PBE+D3(BJ) predicts that a sheet of WMoO4 (Cm) (3 layers) has an ionisation energy of 6.25 eV.

PBE predicts that the Fe2CoNiB2(110) surface (Fmm2, orthorhombic) (3.6 Å thin film) has a workfunction of 4.41 eV.

HSE06 gives the B20 RuGe(001) surface (P2_13, cubic) (4.9 Å thin film) a calculated band gap E_g of 0.00 eV. In the lab, bulk RuGe (B20 cubic, P213) shows a band gap of 0.15 eV (ceramic, electrical resistivity).

optB86b-vdW gives TlIn3S4 (I-42m, tetragonal) (remark: doubtful: the cell and its end members may not have kept one structure) an enthalpy of mixing ΔH_mix from the I4/mcm end members TlS and InS of 95.87 meV atom⁻¹.

HSEsol predicts that a neutral Sb vacancy in Li3Sb (Fm-3m) (32-atom cell) (remark: doubtful) has a total spin magnetic moment of the cell of 1 μ_B.

PBEsol gives the (11-20) surface of In2Ga3As5 (R3m) (8.2 Å film) an EA of 3.97 eV.

PBEsol gives a neutral Nb vacancy in C11b NbSi2 (I4/mmm) (27-atom cell) a mean radial shift ⟨Δr⟩ of the defect's first neighbours (negative if inward) of 0.034 angstrom and a maximum change in position of a host atom of 0.087 angstrom.

LDA gives ordered In0.5Ga0.5Te (P-6m2, hexagonal) an atomic volume of 31.1 Å³/atom.

r²SCAN+D3(BJ) predicts that Bi substituting for W (site 3 of 4) in W4Se7Te (Pm) (12.5% Bi) has a lattice parameter a of 5.917 angstrom, a lattice parameter b of 3.368 angstrom, a c-axis length of 13.39 angstrom, a mean dopant–neighbour distance over the 6 closest atoms of 2.849 angstrom and an atomic volume change ΔΩ/Ω_0 of 4.918 %.

PET-MAD-S 1.6 (machine-learned potential) gives AuCuSn2 (P-3m1) a lowest ω_opt(Γ) (< 0 if imaginary) of 69.72 cm^-1.

PBEsol gives a (100) slab of TiSi (ca. 10 Å thick, outermost silicon exchanged for vanadium) a mean NN distance of 2.346 angstrom and a separation of the outermost nuclei along the surface normal of 8.128 angstrom.

PBE predicts that the TaSi2(100) surface (I4/mmm, tetragonal) (9.8 Å thin film) has a workfunction of 4.61 eV. When TaSi2 (P6222) is measured, the work function is 4.71 eV (298 K).